First-principles data

crystal  space group  system  method  remark  result  expt.
PtSeS  P3m1, trigonal  under biaxial strain of +1.5% in the (0001) plane  r²SCAN+D3(BJ)  -  energy relative to the unstrained cell 5.293 meV/atom; mean in-plane stress, positive in tension 2.830 GPa; density of states within about 0.2 eV of the Fermi level 0.066 states/eV per atom  -
Co2Mn  P-3m1, trigonal  [1-100] axis strained uniaxially by +2%  MEAM (force field)  -  volume 11.4 Å³/atom  -
Si5CGe4  R3m  +2% uniaxial strain along [0001], other dimensions held  GFN1-xTB (tight binding)  -  density of states within about 0.2 eV of the Fermi level 0.069 states/eV per atom; energy relative to the unstrained cell 4.604 meV/atom; uniaxial stress, positive in tension 3.481 GPa  -
CdZr2NiIn  Cmmm  -  DFT-PBE  -  density of states within about 0.2 eV of the Fermi level 0.613 states/eV per atom  -
Al2S3  C2/m, monoclinic  -  DFT-PBE  -  density 2.603 g/cm³; mean distance to the nearest neighbour 2.291 Å; lattice constant a 15.46 Å; lattice constant b 3.624 Å; lattice constant c 7.013 Å; β of the conventional cell 102.9 °  Al2S3 (hexagonal, P63mc): density 2.37 g/cm³
Ce2ZrO6  I4/mmm  -  DFT-PBE  -  energy relative to the Immm structure 6.66 meV/atom  -
cubic ZrBaO3  Pm-3m, cubic  under biaxial strain of +1.5% in the (001) plane  DFT (LDA)  without LO-TO splitting  top optical phonon 533 cm-1  unstrained ZrBaO3 (cubic perovskite, Pm-3m): highest zone-centre phonon 520 cm⁻¹ (ceramic, IR spectroscopy)
AlGaP2  P3m1, trigonal  -  PET-OMat-S (machine-learned potential)  -  volume 20.9 Å³/atom  -
CoNi4Si10  I4/m  +4.5% shear strain between [001] and [100]  DFT (r2SCAN)  -  mean distance to the nearest neighbour 2.292 Å; shortest distance from Si to its first shell of neighbours 2.280 Å; longest distance from Si to its first shell of neighbours 2.349 Å  -
Ga6EuNa  P4/mmm, tetragonal  -  r²SCAN+D3(BJ)  -  net moment 0.87 μB/atom  -
GaInY6N8  C2/m, monoclinic  [010] axis strained uniaxially by -1.6%  MACE-MPA-0 (machine-learned potential)  -  energy relative to the unstrained cell 2.224 meV/atom; uniaxial stress, positive in tension -3.291 GPa  -
Ni3Pd3FeMn  Pmmm, orthorhombic  4.5 GPa  DFT-PBEsol  -  density of states within about 0.2 eV of the Fermi level 0.675 states/eV per atom; spin polarisation near the Fermi level -35.78 %; largest spin moment on one atom 3.580 μB  -
Cu2O  Pn-3m  +4.5% uniaxial strain along [110], other dimensions held  rigid-ion Morse (force field)  without LO-TO splitting  top optical phonon 621 cm-1  unstrained Cu2O (Pn-3m): highest zone-centre phonon 637 cm⁻¹ (Γ4- (Γ15-) mode)
AsGaSb2N4  Pm  on the lattice of AsGaAl2N4  SCAN  -  density of states within about 0.2 eV of the Fermi level 0.265 states/eV per atom  -
OsCaS3  Pm-3m, cubic  -  MACE-MPA-0 (machine-learned potential)  -  volume 20.9 Å³/atom  -
Al2GaInSb4  Pm, monoclinic  [001] axis strained uniaxially by -0.5%  PET-OMAD-S (machine-learned potential)  -  volume 30.2 Å³/atom  -